CoCuAl2 [P4/mmm] by MACE-MPA-0 (machine-learned potential) → modulus of rigidity (Hill average) 70.95 GPa, Young's modulus E in the Hill approximation 184.9 GPa, elastic modulus C11 219.6 GPa, elastic modulus C12 124.4 GPa, elastic modulus C13 131.0 GPa, elastic modulus C33 199.1 GPa
orthorhombic tridymite (silica) [C2221], +1% [001] uniaxial strain by HSE06@PBE → calculated Eg^dir 7.341 eV; vs lab value: unstrained SiO2 (P42/mnm): optical gap = 8.75 eV (single crystal, 290 K, optical absorption threshold)
manganese sulfide [Cmc21] by PBEsol (remark: doubtful) → hole conductivity effective mass (directional harmonic mean) 1.170 m₀
NaBrF6 [R-3] by vdW-DF-C09 (remark: without LO-TO splitting) → maximum zone-center phonon frequency (no LO-TO splitting) 536 cm^-1
Sr2WO5 [Pnma], +3% biaxial strain in the (001) plane by PBE0@PBE → calculated Eg^dir 5.347 eV; vs lab value: unstrained Sr2WO5 (Pna21): band gap = 4.0 eV (powder, UV-vis diffuse reflectance)
Sn2S3Se [Cm] by PBE+D3(BJ) → lowest optical phonon frequency at Γ (imaginary shown as negative) 64.96 cm^-1
PtCuAl2 [P-3m1] by PBEsol → theoretical density 8.150 g/cm³, mean NN distance 2.537 Å, a-axis lattice constant 3.803 Å, lattice constant c 5.085 Å, average distance from the Pt site to its 8 nearest neighbors 2.539 Å
W3ReSe8 [P-6m2], at p = 4.5 GPa by LDA (remark: doubtful: the average over energy may be far from the value at the Fermi level itself, and can even change the other way) → DOS near EF (about ±0.4 eV) 0.233 states/eV per atom
Bi4PO4Br [C2/m] by LDA (remark: doubtful: the gap is so narrow that the bands may be inverted) → electron effective mass 0.14 m₀
InGa3N3Sb [Pmm2] by GFN1-xTB (tight binding) → lowest optical phonon frequency at Γ (imaginary shown as negative) 47.29 cm^-1
ordered Si0.375Ge0.625 [Cm], biaxial ε∥ = +1%, (001) plane by Tersoff (force field) → elastic strain energy 2.330 meV atom⁻¹, mean biaxial stress (tension positive) 1.705 GPa
Pb2STe [Pmm2], +1.5% biaxial strain in the (100) plane by MACE-MPA-0 (machine-learned potential) → elastic strain energy 2.402 meV atom⁻¹, mean biaxial stress (tension positive) 0.762 GPa
HfZr2VN4 [Pmm2] by PET-OMat-S (machine-learned potential) → formation energy from the elements -1.58 eV atom⁻¹
ordered Ta0.5Nb0.5S0.5Se1.5 [P3m1], biaxial ε∥ = +3%, (0001) plane by PBE+D3(BJ) → a-axis lattice constant 3.496 Å, lattice constant c 23.99 Å, theoretical density 7.100 g/cm³, mean NN distance 2.573 Å, d_min(S–first shell) 2.494 Å, longest S–X distance (X = first-shell neighbor) 2.496 Å
TiSi3C4 [P3m1], -1.5% [11-20] uniaxial strain by GFN1-xTB (tight binding) → cell volume per atom 11.2 A^3/atom
NaGe3 [Pm-3m] by PBEsol → modulus of rigidity (Hill average) 18.67 GPa, Young's modulus E in the Hill approximation 50.40 GPa, elastic modulus C11 77.66 GPa, elastic modulus C12 45.15 GPa, elastic modulus C44 20.48 GPa, isotropically averaged Drude plasma energy 9.636 eV
perovskite potassium nickel trifluoride, biaxial ε∥ = +3%, (001) plane by HSE06 → calculated VBM–CBM gap 6.08 eV; vs lab value: unstrained KNiF3 (cubic perovskite, Pm-3m): band gap = 6.2 eV (approximate value)
ScB4N5 [R3m] by LDA (remark: doubtful: it includes the strain energy of another functional's geometry) → formation energy from the elements -1.25 eV atom⁻¹
Sn2Ge2SeS [P4mm] by PET-OMAD-S (machine-learned potential) → lowest optical phonon frequency at Γ (imaginary shown as negative) -83.40 cm^-1
Pb3Ge2Si [P3m1], at p = 1.5 GPa by PBE → relative change in volume ΔV/V0 -3.626 %
HfSnO4 [R-3m] by r²SCAN+rVV10 → calculated VBM–CBM gap 2.87 eV
LiGaSSe [P3m1] by PET-OMAD-S (machine-learned potential) (remark: doubtful: it includes the strain energy of another functional's geometry) → formation energy from the elements -0.64 eV atom⁻¹
In3Al3P5As [P3m1] by MACE-MPA-0 (machine-learned potential) → cell volume per atom 24.0 A^3/atom
wurtzite gallium phosphide [P63mc] by WC → calculated Eg^dir 1.174 eV; vs lab value: GaP (P63mc): band gap = 2.19 eV (nanostructure, film, 10 K, photoluminescence excitation)
bismuth telluride [R-3m], biaxial ε∥ = +1.6%, (0001) plane by PBE+D3(BJ) → lowest optical phonon frequency at Γ (imaginary shown as negative) 41.96 cm^-1
NbTiSe3Te [P3m1], biaxial ε∥ = -1.5%, (0001) plane by r²SCAN+rVV10 → calculated VBM–CBM gap 0.00 eV
SrMnBi2 [P4/nmm] by SCAN → largest local magnetic moment (spin contribution) 4.095 μ_B; vs lab value: SrMnBi2 (I4/mmm): ordered moment = 3.75 μB (for Mn, at 10 K, by neutron diffraction, on a single crystal)
KCuH2O2 [C2], at p = 2.5 GPa by PW91 (remark: doubtful) → hole conductivity effective mass (directional harmonic mean) 5.091 m₀
Cd2ZnSe3 [I-4m2] by Stillinger-Weber (force field) → elastic modulus C44 32.02 GPa, Poisson's ratio (Hill) 0.278, vL (polycrystal) 4.159 km s⁻¹, polycrystalline transverse sound velocity 2.306 km s⁻¹, Debye temperature (elastic) 258.4 K
Sn7Si5 [P3m1] by PBEsol → DOS near EF (about ±0.4 eV) 0.132 states/eV per atom
HfGe3Se6S2, freestanding sheet by r2SCAN → work function 5.93 eV
B2 nitinol, at p = 9 GPa by PBEsol → cell volume per atom 12.5 A^3/atom; vs lab value: TiNi (P21/m) at ambient pressure: volume = 13.70 Å³/atom (diffraction)